Simulation summary

According to PBEsol, the (10-10) surface of intermetallic Co2Cu in No. 164 (4.3 Å thick film) has a workfunction of 4.66 eV.
According to optB88-vdW, a (110) film of Pd (about 8 Å thick, with Cu for the outermost Pd) has an electronic density of states near the Fermi level (within about 0.2 eV) of 1.385 states/eV per atom.
According to PBE, a neutral zinc monovacancy (VZn) (site 5 of 6) in Zn6S2Se3Te in No. 156 (36-atom simulation cell, with respect to the elemental phases) (remark: doubtful: it includes the strain energy of another functional's geometry) has a defect formation energy of 1.21 eV.
According to MACE-MPA-0 (machine-learned potential), CoPd in R-3m has a mean atomic volume of 13.5 Å³ per atom.
According to vdW-DF2, a nanosheet of InGaSSe in No. 8 (2-layer stack) (remark: doubtful) has an ionization energy of 5.92 eV.
According to MEAM (force field), the (100) surface of intermetallic NiAl5 in No. 12 (20.0 Å thick film) has a surface energy per unit area of 0.65 J m-2.
According to LDA, the (101) surface of BaCr2As2 (barium chromium arsenide) in No. 139 (7.6 Å thick film) (remark: not the ground state; doubtful: it includes the strain energy of another functional's geometry) has a surface energy per unit area of 1.27 J m-2.
At the MACE-MPA-0 (machine-learned potential) level, ordered WGe0.5Si1.5 in No. 74 shows a ΔE_f of -0.25 eV/atom.
According to r2SCAN, the (110) surface of C11b WSi2 (13.6 Å thick film) (remark: doubtful: it includes the strain energy of another functional's geometry) has a surface energy per unit area of 2.40 J m-2.
According to PBEsol, intermetallic CoPd2Ni in No. 25 has an electronic density of states near the Fermi level (within about 0.2 eV) of 1.067 states/eV per atom, an average Fermi velocity of 2.962 10⁵ m/s, a spin polarization P close to the Fermi level of -72.47 %, a modulus of rigidity (Hill average) of 80.98 GPa, a Hill Young's modulus E_H of 215.4 GPa and a max. atomic spin moment m_s of 1.933 μB.
At the revTPSS level, intermetallic Hf4Zr2AlGa in No. 25 shows an electronic density of states near the Fermi level (within about 0.4 eV) of 0.937 states/eV per atom.
According to HSE06@PBE, a nanosheet of 3R-MoTe2 (3-layer stack) (remark: doubtful) has a conduction band minimum below the vacuum level of 3.46 eV. Measurements on MoTe2 (P63/mmc) find an electron affinity of 4.14 eV (film, 5.6 nm, UPS valence edge combined with the Tauc gap).
At the Stillinger-Weber (force field) level, ZnCd7S2Se2Te4 in No. 6 shows a modulus of rigidity (Hill average) of 25.91 GPa, a Hill Young's modulus E_H of 66.42 GPa, a Γ-point frequency of the computational cell's topmost phonon branch of 347.4 cm-1, a mixing energy relative to Cd4SSeTe2 and Zn4SSeTe2 in the R3m structure of -3.770 meV/atom, a polycrystalline Poisson's ratio ν (Hill average) of 0.282 and a longitudinal wave velocity of the polycrystalline aggregate of 3.894 km s⁻¹.
At the PBE level, zinc-blende MgSe in F-43m shows a theoretical maximum gap around the Fermi energy of 2.488 eV and a theoretical electronic gap between occupied and empty levels of 2.488 eV. In the lab, MgSe (F-43m) shows a band gap of 4.05 eV (zinc blende, 300 K).
According to WC, the (001) surface of CsSrBr3 (cesium strontium bromide) in No. 62 (16.2 Å thick film) has an ionization energy of 6.19 eV.
According to MACE-MPA-0 (machine-learned potential), Ni3Cd2Sn2 in C2/m has a ΔE_f of -0.07 eV/atom.
According to LDA, indium-site zinc (ZnIn) (site 3 of 4) in ordered InSe0.5S0.5 in No. 156 (1-in-16 replacement) has a theoretical electronic gap between occupied and empty levels of 0.000 eV.
According to PET-OMat-S+D3(BJ) (machine-learned potential), the (100) surface of Al5NP4 in No. 44 (3.7 Å thick film) has a surface energy per unit area of 0.90 J m-2.
At the PBE level, the (100) surface of K2PdAs2 (potassium palladium arsenide) in No. 63 (13.2 Å thick film) shows a surface energy per unit area of 0.29 J m-2.
According to PET-MAD-S 1.6 (machine-learned potential), the (001) surface of intermetallic TiAl in No. 12 (8.6 Å thick film) has a surface energy per unit area of 2.40 J m-2.
According to PET-OMAD-S (machine-learned potential), the (11-20) surface of α-NiS in P63/mmc (5.1 Å film) has a surface energy per unit area of 0.52 J m-2.
At the PET-OMat-S (machine-learned potential) level, Ta2NbC3 (tantalum niobium carbide) in No. 12 shows a modulus of rigidity (Hill average) of 177.3 GPa and a Hill Young's modulus E_H of 445.0 GPa.
At the PBEsol level, YGaO3 (yttrium gallium oxide) in No. 167 shows a harmonic mean of the directional hole effective masses of 1.253 m_e and a Γ-point frequency of the computational cell's topmost phonon branch of 705.2 cm-1.
At the LDA level, a nanosheet of In3GaSe3S in No. 8 (2-layer stack) (remark: doubtful) shows an ionization energy of 5.87 eV.
According to PBE+D3, ordered Rb0.5K0.5Cl in No. 123 has a theoretical energy gap of 4.88 eV.
At the PBEsol level, neutral antisite boron on the carbon sublattice (BC) in a sheet of B6C3SeS2 (calculated in a cell of 36 atoms) (remark: doubtful) shows a workfunction of 4.88 eV.
At the PBEsol level, a neutral tellurium monovacancy (VTe) (next to 3 Ge and 3 Sc) in a sheet of GeBiScTe4 (calculated in a cell of 28 atoms) shows a distance between the outermost atomic planes of 10.75 Å, an average outward relaxation of the first-neighbor shell around the defect of -0.097 Å and a largest host-atom relaxation distance of 0.627 Å.
According to PBEsol+D3(BJ), a sheet of MgZnI4 in P2/m (2 layers) has a conduction band minimum below the vacuum level of 4.05 eV.
At the PBE level, S substituting for P in zinc-blende InP in F-43m (1 in 16) shows an energy of substitution of 0.19 eV.
At the LDA level, Cu shows an electronic density of states near the Fermi level (within about 0.2 eV) of 0.286 states/eV per atom and an average Fermi velocity of 11.22 10⁵ m/s.
At the PBE0@PBE level, the (100) surface of In2AlAs3 (indium aluminum arsenide) in No. 119 (8.5 Å thick film) shows a theoretical E_g (direct) of 2.209 eV.
At the r2SCAN level, Ta5NbN6 (tantalum niobium nitride) in No. 25 shows an electronic density of states near the Fermi level (within about 0.4 eV) of 0.049 states/eV per atom.